Calculated properties

According to DFT (PBEsol), ordered MnSe₀.₅Te₀.₅ [Cm, no. 8] (+1% isotropic strain within the (010) plane) has a largest spin moment on one atom of 4.030 μB, an energy relative to the unstrained cell of 0.776 meV/atom and a mean in-plane stress, positive in tension of 0.541 GPa.
According to DFT (PBE), Mo1 O9 W2 [Cmmm, no. 65] has a volume of 15 Å³ per atom.
According to RPBE, ordered ReS₁.₅Te₀.₅ [P3m1, no. 156] has a density of states within about 0.2 eV of the Fermi level of 0.718 states/eV per atom, a spin polarisation near the Fermi level of 13.87 % and a largest spin moment on one atom of 0.334 μB.
According to PET-OMAD-S+D3(BJ) (machine-learned potential), an ultrathin sheet of Pt1 Se4 Sn1 (+2.4% in-plane uniaxial strain perpendicular to the shortest lattice vector) (remark: without LO-TO splitting) has a highest zone-center phonon frequency of 232 cm⁻¹.
According to DFT (PBEsol), Co1 Cs2 F6 Na1 [R3̄m, no. 166] (+1% equibiaxial strain in (0001), other strain components zero) has a mean distance to the nearest neighbour of 2.207 Å, a shortest distance from F to its first shell of neighbours of 1.930 Å and a longest distance from F to its first shell of neighbours of 1.940 Å.
According to SCAN, SiO2 [I41/amd] has a mean electron effective mass of 0.42 electron masses. Experiment gives SiO2 (amorphous) an electron mass of 0.5 m_e (film, tunnelling effective mass, thermally grown thin oxide, Fowler-Nordheim tunnelling).
According to DFT (PBEsol), Bi1 Nb1 Se4 [P4̄m2, no. 115] has a calculated band gap of 0.0 eV.
At the GFN1-xTB (tight binding) level, 2H-InAs (-0.5% isotropic strain within the (0001) plane) shows an energy relative to the unstrained cell of 0.374 meV/atom and a mean in-plane stress, positive in tension of -0.434 GPa.
According to DFT (PBEsol), an ultrathin sheet of Se4 Sn1 Zr1 has a mean distance to the nearest neighbour of 2.682 Å, a height between the outermost atoms of 3.197 Å, a lattice constant a of 3.711 Å, a lattice constant b of 6.672 Å and a mean distance from the Se site to its 3 nearest neighbours of 2.702 Å.
According to DFT-LDA, Nb1 O6 Pb2 Sc1 [Pmm2, no. 25] (+1.6% axial strain in the [010] direction) has a calculated smallest direct gap of 2.251 eV. As measured, unstrained Nb1 O6 Pb2 Sc1 (alloy, Pm-3m) has a band gap of 3.2 eV (optical absorption edge).
At the DFT (PBE) level, Ruddlesden–Popper Li₂SrNb₂O₇ [I4/mmm, no. 139] (+2% equibiaxial strain in (001), other strain components zero) shows a calculated smallest direct gap of 1.933 eV.
At the DFT (PBE) level, ordered LiTa₀.₅Nb₀.₅O₃ [R3̄, no. 148] (-1% isotropic strain within the (0001) plane) shows a volume of 11 Å³ per atom.
According to DFT (PBE), fcc Ir [Fm3̄m, no. 225] has a density of states within about 0.2 eV of the Fermi level of 0.961 states/eV per atom, a mean Fermi velocity of 7.580 10⁵ m/s, a shear modulus (Hill average) of 219.5 GPa, a Young's modulus (Hill average) of 544.9 GPa, an elastic constant C11 of 585.0 GPa and an elastic constant C12 of 233.4 GPa. Experimentally, it has a shear modulus of 217 GPa, a Young's modulus of 538 GPa (fcc, 298 K), a C11 of 596 GPa (0 K) and a C12 of 242 GPa (fcc, 298 K).
According to PET-OMat-S (machine-learned potential), γ-Sn₃N₄ has a volume of 14 Å³ per atom.
At the PET-OMAD-S (machine-learned potential) level, C2 Nb1 Si1 [P3m1, no. 156] (ordered P3m1 structure with 38% unlike-atom pairs) shows a shear modulus (Hill average) of 68.15 GPa, a Young's modulus (Hill average) of 183.1 GPa, an elastic constant C11 of 318.5 GPa, an elastic constant C12 of 106.2 GPa, an elastic constant C13 of 137.9 GPa and an elastic constant C33 of 356.7 GPa.
According to DFT (PBEsol), ordered Hf₀.₅Zr₀.₅GeO₄ [C222, no. 21] has a formation energy of -2.5 eV per atom.